Calculated properties

1. rock-salt YN [Fm-3m]: HSE06+D3 a 4.833 Å [experiment: a = 4.877 Å (NaCl type, 296 K)]
2. Ca2CuO3 (dicalcium cuprate) [Immm, no. 71]: GGA-PBE a 3.290 Å, length of lattice vector b 3.828 Å, cell length c 12.178 Å [experiment: a = 3.259, b = 3.779, c = 12.239 Å (diffraction, on the paper's own axes)]
3. SbF3 (Swarts reagent) [Ama2, no. 40]: vdW-DF2 a 7.306 Å, length of lattice vector b 7.555 Å, cell length c 5.011 Å [experiment: a = 7.26, b = 7.46, c = 4.95 Å (diffraction, on the paper's own axes)]
4. ErSi (erbium monosilicide) [Cmcm, no. 63]: RPBE a 4.266 Å, length of lattice vector b 10.522 Å, cell length c 3.831 Å [experiment: a = 4.195, b = 10.353, c = 3.779 Å (diffraction, on the paper's own axes)]
5. Cu2CdSiS4 [Pmn21, no. 31]: HSE a 7.642 Å, length of lattice vector b 6.509 Å, cell length c 6.269 Å [experiment: a = 7.6, b = 6.48, c = 6.25 Å (diffraction, on the paper's own axes)]
6. perovskite rubidium trifluoromanganate: PBE+D3 a 4.274 Å [experiment: a = 4.25 Å (cubic, X-ray diffraction)]
7. A-type lanthanum sesquioxide: HSEsol a 3.897 Å, cell length c 6.047 Å [experiment: a = 3.937, c = 6.132 Å (P-3m1 lanthanum oxide, powder XRD)]
8. K2S [Fm-3m]: LAK a 7.372 Å [experiment: a = 7.391 Å (antifluorite)]
9. Ba3Er2P4S16 [Pbcn]: HSE06+D3 a 18.796 Å, length of lattice vector b 10.096 Å, cell length c 12.404 Å [experiment: a = 19.078, b = 10.241, c = 12.568 Å (293 K, diffraction, on the paper's own axes)]
10. Ba3Tb2P4S16 [Pbcn, no. 60]: optB88-vdW a 19.152 Å, length of lattice vector b 10.290 Å, cell length c 12.671 Å [experiment: a = 19.113, b = 10.261, c = 12.616 Å (293 K, diffraction, on the paper's own axes)]
11. alpha-tetraphosphorus trisulfide [Pnma, no. 62]: HSE06+D3 a 10.188 Å, length of lattice vector b 9.338 Å, cell length c 13.341 Å [experiment: a = 10.456, b = 9.548, c = 13.625 Å (diffraction, on the paper's own axes)]
12. Tl2SnS3 [C2/m]: LAK a 23.843 Å, length of lattice vector b 3.951 Å, cell length c 7.648 Å, lattice parameter β 93.33 degrees
13. marcasite-type RuP2 [Pnnm]: B3LYP a 5.144 Å, length of lattice vector b 5.962 Å, cell length c 2.936 Å [experiment: a = 5.117, b = 5.891, c = 2.871 Å (diffraction, on the paper's own axes)]
14. hexagonal Laves phase YOs2: revPBE a 5.335 Å, cell length c 8.911 Å [experiment: a = 5.307, c = 8.79 Å (hexagonal Laves C14, MgZn2-type, 300 K, powder XRD)]
15. YbAgGe [P-62m, no. 189]: BLYP a 7.381 Å, cell length c 4.322 Å [experiment: a = 7.052, c = 4.139 Å (diffraction)]
16. hexagonal PtPb: AM05 a 4.300 Å, cell length c 5.467 Å [experiment: a = 4.26 Å (NiAs type)]